Calculations on K1 O5 Ru1 Sr2 (No. 71) with DFT-PBEsol (remark: not the ground state) yield a volume of 15 Å³ per atom. With PET-OMAD-S (machine-learned potential), we obtain for Ba2GeO2Te2 (P21/m) a volume of 25 Å³ per atom. Calculations on Ge1 Mo2 Si3 (No. 38) with DFT (r2SCAN) yield a volume of 14 Å³ per atom. Calculations on Mg8 Nb1 O18 Ta3 (No. 143) with MACE-MPA-0 (machine-learned potential) yield a volume of 11 Å³ per atom. Calculations on Fe4 Mo1 (No. 87) with DFT (r2SCAN) (remark: doubtful) yield a volume of 12 Å³ per atom. With DFT (r2SCAN), we obtain for Co1 Pd5 (No. 65) a volume of 15 Å³ per atom. With SevenNet-0 (machine-learned potential), we obtain for Na2 P2 Th1 (No. 164) a volume of 24 Å³ per atom. Calculations on Bi1 Cl1 Se1 (No. 62) with r²SCAN+D3(BJ) yield a volume of 28 Å³ per atom. Calculations on Ge2 S8 Si1 Sn1 (No. 3) with revPBE0 yield a volume of 26 Å³ per atom. Calculations on stannite Cu2HgGeTe4 with DFT-PBEsol yield a volume of 28 Å³ per atom. With DFT (r2SCAN), we obtain for La2 O6 Sc1 Y1 (No. 146) a volume of 15 Å³ per atom. With DFT (r2SCAN), we obtain for Zr3Co2RhCu3Si6 (F222) a volume of 14 Å³ per atom. Calculations on As1 La1 P5 Y5 (No. 1) with DFT-PBEsol yield a volume of 23 Å³ per atom. Calculations on Cu2 Ga3 Mn1 (No. 123) with DFT-PBEsol yield a volume of 13 Å³ per atom. With mBEEF, we obtain for Hf5NbB4 (P4/m) a volume of 14 Å³ per atom. With DFT-PBEsol, we obtain for Ag3 Al1 Mg4 (No. 123) a volume of 18 Å³ per atom. With MACE-MPA-0 (machine-learned potential), we obtain for Ce1 P2 (No. 14) a volume of 20 Å³ per atom. With hybrid DFT (HSE06), we obtain for C1 O3 Tl2 (No. 12) a volume of 21 Å³ per atom. Calculations on Ge6 Mg5 O24 Zn7 (No. 1) with rigid-ion Morse (force field) yield a volume of 13 Å³ per atom. With DFT-PBEsol, we obtain for LiC2HO2 (No. 2) a volume of 10 Å³ per atom. As measured, LiC2HO2 (P-1) has a volume of 9.79 Å³/atom (120 K, diffraction). With r²SCAN+D3(BJ), we obtain for In4 S1 Se1 Te4 (No. 8) a volume of 29 Å³ per atom. Calculations on Pd7 Ti1 (No. 139) with PET-OMAD-S (machine-learned potential) yield a volume of 15 Å³ per atom. With EAM (force field), we obtain for Ag1 Al3 Ti1 (No. 156) a volume of 20 Å³ per atom. With DFT-PBEsol, we obtain for Bi1 Pd2 Sr1 (No. 33) a volume of 23 Å³ per atom.